Within PBE, Zr₃V in Fm3̄m is found to have a density of 6.449 g/cm³, a mean distance to the nearest neighbour of 3.005 Å, a lattice constant a of 6.940 Å, a mean distance from V to its 8 nearest neighbours of 3.005 Å and a mean distance from Zr to its 8 nearest neighbours of 3.005 Å.
Within optB88-vdW, the TiGeSi (110) surface in F222 (8.4 Å thick layer) is found to have a calculated band gap of 0.00 eV.
the MgZr (112̄0) surface in R3̄m (7.6 Å thick layer) was studied in r2SCAN, where its calculated band gap equals 0.00 eV.
Within r²SCAN+SOC, nitrogen-site carbon (C_N) (site 7 of 7) in V₂W₅N₇ in Amm2 (14.3% C doping) is found to have a density of states within about 0.4 eV of the Fermi level of 0.431 states/eV per atom.
Within SevenNet-l3i5 (machine-learned potential), the Ni₃Pd (100) surface in Pmmn (6.3 Å thick layer) is found to have a surface energy of 1.60 J/m2.
Within PBEsol, Sr2Co2O5 in P4/mmm (remark: doubtful) is found to have a density of states within about 0.4 eV of the Fermi level of 0.561 states/eV per atom and a spin polarisation near the Fermi level of -80.78 %.
A neutral chlorine-site vacancy (VCl) in Ca₃AsCl₃ in Pm3̄m (28-atom supercell) was studied in r2SCAN, where its mean outward shift of the defect site's first shell of neighbours equals 0.016 Å and its largest shift of a host atom equals 0.016 Å.
InAlPAs in R3m was studied in MACE-MPA-0 (machine-learned potential), where its formation energy equals -0.34 eV/atom.
Within PBEsol, carbon-site nitrogen (NC) in rock-salt TiC in Fm3̄m (site fraction 1/27) is found to have a density of states within about 0.4 eV of the Fermi level of 0.159 states/eV per atom.
the α-cristobalite SiO₂ (100) surface in P4₁2₁2 (10.2 Å thick layer) was studied in non-SCC DFTB (tight binding), where its surface energy equals 1.10 J/m2. Experiment gives SiO2 (phase not stated) a mean surface energy of 0.307 J/m² (silica).
Within PBEsol+D3(BJ), a 2D sheet of rhombohedral BiI₃ (layer count 1) is found to have an ionization potential of 6.49 eV. Experimentally, BiI3 (R-3) has an ionisation energy of 6.3 eV (film, ultraviolet photoelectron spectroscopy).
Within PBE, a neutral germanium-site vacancy (VGe) (site 1 of 3) in ordered Si₀.₅Ge₀.₃₇₅Sn₀.₁₂₅ in Pm (biaxially strained by +0.75% in the (100) plane (ordered-cell indices), supercell of 32 atoms, chemical potentials of the pure elements) is found to have a formation energy of 1.58 eV.
Within optB88-vdW, the cubic Li₃Sb (110) surface (18.5 Å thick layer) is found to have a calculated smallest direct gap of 1.075 eV. Experimentally, Li3Sb (Fm-3m) has a smallest direct gap of 3.1 eV (film, optical).
Neutral antimony on the bismuth site (SbBi) (site 3 of 3) in a sheet of Bi₃SbTe₆ (20-atom supercell) was studied in PBEsol (remark: doubtful), where its electron affinity equals 4.60 eV.
AlB2-type ThAl₂ was studied in r²SCAN+rVV10, where its formation energy equals -0.49 eV/atom. As measured, ThAl2 (P6/mmm) has a formation enthalpy of -140 kJ/mol (298 K, direct synthesis calorimetry).
LaBr2Cl in Pm was studied in r²SCAN+D3(BJ)-ATM, where its highest zone-centre vibration of the computed cell equals 217.9 cm⁻¹.
Within HSE06, a thin film exposing the (001) face of PbSe (thickness ≈ 9 Å, Sr substituted for the outermost Pb) is found to have a calculated smallest direct gap of 1.812 eV.
A neutral hafnium-site vacancy (VHf) in HfN in I4/mmm (-1% biaxial strain in the (001) plane, 32-atom supercell) was studied in PBE, where its density of states within about 0.4 eV of the Fermi level equals 0.276 states/eV per atom.
A neutral V vacancy in VCo2Al in Fm-3m (32-atom cell, from the pure elements) was studied in r2SCAN, where its formation energy equals 3.48 eV.
Within PBEsol, Fe₅Co₄Ni in P4/mmm is found to have a lattice constant a of 2.820 Å and a lattice constant c of 13.80 Å.
Within PBE+D2, a sheet of Mn2PAsS6 in Cm (1 layer) (remark: doubtful: it includes the strain energy of another functional's geometry) is found to have a formation energy of -0.32 eV/atom.
Aluminum-site zinc (ZnAl) in CsCl-type CoAl (12.5% Zn doping) was studied in PBE, where its lattice constant a equals 2.854 Å, its mean distance from the doped site to its 8 nearest neighbours equals 2.484 Å and its change in volume per atom equals 0.171 %.
ordered Hf₀.₅Zr₀.₅N in P6̄m2 was studied in PBEsol, where its lattice constant a equals 3.143 Å, its lattice constant c equals 5.414 Å, its density equals 10.67 g/cm³, its mean distance to the nearest neighbour equals 2.258 Å and its shortest distance between two atoms equals 2.253 Å.
L12 Fe₃Ni was studied in revPBE, where its magnetic moment equals 1.62 μB/atom.
Within r2SCAN, rokühnite (H₄FeO₂Cl₂) (remark: doubtful: the run may have ended in a false, metastable or unconverged electronic or spin state) is found to have a calculated widest gap near the Fermi level of 1.652 eV and a calculated gap between filled and empty levels of 0.000 eV.
half-Heusler ScPdSb in F-43m was studied in PBEsol (remark: doubtful: the gap is so narrow that the bands may be inverted), where its hole mass (harmonic mean over directions) equals 0.305 m_e.
Within r2SCAN, a neutral H interstitial in AgCu3O2 in R-3m (24-atom cell) is found to have a largest shift of a host atom of 0.408 Å.
Within LDA, fluorite-type CoSi2 in Fm-3m is found to have a lattice constant a of 5.286 Å, a density of 5.175 g/cm³, a mean distance to the nearest neighbour of 2.289 Å and a shortest distance between two atoms of 2.289 Å. Experimentally, it has a = 5.364 Å (cubic) and a density of 4.95 g/cm³ (cubic).
the Cs₂PdPt₂Se₄ (110) surface in Fmmm (5.7 Å thick layer) was studied in PET-OMat-S (machine-learned potential) (remark: doubtful: the cells may differ in a second way, such as a distortion that only some of them made, so their differences needn't come from the stated change), where its surface energy equals 0.58 J/m2.
Within PBEsol, Sc substituting for Zr in ZrSiC2 in P63mc (under +1% of biaxial strain in the (0001) plane (on the ordered crystal's own axes), 12.5% Sc) (remark: doubtful) is found to have a net spin moment of the cell of 0.312 μB and a largest spin moment on one atom of 0.018 μB.
A neutral N interstitial in Al3NO3 in R-3m (28-atom cell, from the pure elements) was studied in PBEsol (remark: doubtful), where its formation energy equals 5.46 eV.
Within PBE, the CoFe (112̄0) surface in P6̄m2 (7.3 Å thick layer) is found to have a magnetic moment of 2.24 μB/atom.